Formula; Symmetry; System; Functional; Remark; Result; lab value
alpha-SnS; Pnma; -3% biaxial strain in the (001) plane; MACE-MPA-0 (machine-learned potential); without LO-TO splitting; highest optical phonon frequency at Γ 277 1/cm; -
trigonal CdHgZn6Se8; P3m1, #156; -; PET-MAD-S 1.6 (machine-learned potential); -; "lowest q = 0 optical phonon frequency ν_opt (minus sign if imaginary) 17.47 1/cm; average lattice thermal conductivity at 300 K 2.706 W/m-K; κL perpendicular to c at 300 K 3.561 W/m-K; c-axis lattice thermal conductivity at 300 K 0.996 W/m-K; average lattice thermal conductivity of the isotopically pure crystal at 300 K 2.841 W/m-K"; -
Ta2WSiC4; P3m1; +0.8% biaxial strain in the (0001) plane; r2SCAN; -; "DOS within ~0.2 eV of EF 0.471 states/eV per atom; E_strain 1.806 meV/atom; average in-plane stress (tensile positive) 2.607 GPa"; -
Cs3Cd2Cl7; I4/mmm; -; HSE06; without LO-TO splitting; highest optical phonon frequency at Γ 219 1/cm; -
trigonal YAlWS6; P312, #149; -; HSE06; -; computed direct band gap 0.517 eV; -
orthorhombic AgCNS; Pnnm; -; PBEsol; without LO-TO splitting; highest optical phonon frequency at Γ 2144 1/cm; AgCNS (C2/c): highest zone-centre phonon = 2150 cm⁻¹ (powder, Raman)
SnHf2SiO8; Cmmm; -; PBEsol; -; incompressibility 230 GPa; -
hexagonal Ca3Mg3Ga2; P-62m, #189; -; HSE06; -; computed band gap 0.0 eV; -
SrGeP2O8; C2/m; -; HSE06+BSE; -; "EB of the lowest-lying direct exciton 1.215 eV; real part of the complex refractive index at 589 nm with excitonic effects 1.745"; -
tetragonal Cs2Ba2AsSb; P4mm, #99; at 1 GPa; r²SCAN+D4; -; cell volume per atom 46 Å3/atom; -
rhombohedral CoSnF6; R-3, #148; -; HSE06; -; cell volume per atom 15 Å3/atom; volume = 13.65 Å³/atom (diffraction)
monoclinic Ag2ZnIn2Se4S; Cm, #8; -; HSE12s+SOC; -; computed band gap 1.1 eV; -